First-principles data

We ran vdW-DF-C09 on V_Ga× (next to 1 N) in triclinic Ga2Al2NP3 (P1) (supercell size: 32 atoms, reference: pure elements) (remark: doubtful: it includes the strain energy of another functional's geometry) and found that its defect formation enthalpy ΔHf is 2.78 eV.

When a neutral H interstitial in TiNbMo6 (Amm2) (32-atom cell) is calculated with HSE06, the density of states within about 0.4 eV of the Fermi energy is 0.486 states/eV per atom.

We ran r2SCAN+SOC on the (100) tetragonal CaPdCuGa2 surface (I-4m2) (d_slab = 6.4 Å) (remark: doubtful) and found that its density of states within about 0.2 eV of the Fermi energy is 0.472 states/eV per atom.

When V_Ni× (9-fold site) in hexagonal HfNiAl (P-62m) (27-atom simulation cell) is calculated with r²SCAN, the mean outward relaxation of the nearest neighbours around the defect is -0.007 Å and the maximum host-atom displacement Δr_max is 0.061 Å.

We ran LDA on Cu6InO8 (I4/mmm) and found that its density of states within about 0.4 eV of the Fermi energy is 0.453 states/eV per atom.

We ran optB86b-vdW on Sn_Al in tetragonal LaAg3Al (I4mm) (1/5 substitution) and found that its density of states within about 0.4 eV of the Fermi energy is 0.657 states/eV per atom.

We ran PBEsol on the (10-10) trigonal Rb2LiCrI6 surface (P-3m1) (d_slab = 6.8 Å) and found that its net magnetization is 0.30 μB/atom.

We ran r²SCAN on V_Ti× in tetragonal TiMn2Al (P4/mmm) (32-atom simulation cell) (remark: doubtful) and found that its density of states within about 0.4 eV of the Fermi energy is 0.629 states/eV per atom, its spin polarisation of the electronic states near the Fermi level is -35.07 %, its net spin magnetic moment per cell is 31.23 μB and its largest local spin magnetic moment μ_spin is 3.024 μB.

When the (001) orthorhombic Sr3SiO surface (Pnma) (d_slab = 14.1 Å) is calculated with HSE12s, the computed electronic band gap is 0.34 eV. In the lab, Sr3SiO (Pnma) shows an optical gap of 0.84 eV (from a Tauc plot for a direct gap, at room temperature, by diffuse reflectance, on a pressed powder).

When the (100) surface of Pb4SnSe2Te3 (Imm2) (8.9 Å film) is calculated with HSE06, the specific surface energy is 0.18 J m⁻².

When Se_Te (4-fold site) in triclinic ZrTiTe3 (P-1) (1/18 substitution) is calculated with PBEsol, the ΔE_sub is -0.67 eV.

We ran PBEsol on orthorhombic La2Zn4SnGe3 (C222) and found that its unit cell dimension a is 6.327 Å, its b-axis length is 6.336 Å and its lattice parameter c is 10.06 Å.

We ran HSE06 on Cu substituting for Mg in MgB4 (Pnma) (1 in 8) (remark: doubtful: it includes the strain energy of another functional's geometry) and found that its ΔE_sub is 1.87 eV.

When Ga_Sn in monoclinic Mg2Sn2GeO8 (C2/m) (1/4 substitution) is calculated with r2SCAN+D3(BJ)-ATM, the net spin magnetic moment per cell is 1 μB and the largest local spin magnetic moment μ_spin is 0.570 μB.

We ran HSE06 on P_N in rhombohedral Hf6NO (R-3) (1/4 substitution) and found that its density of states within about 0.4 eV of the Fermi energy is 0.316 states/eV per atom.

We ran PET-OMAD-S (machine-learned potential) on tetragonal Zr2Pt2GaBi (I-42d) and found that its E_f is -0.87 eV per atom.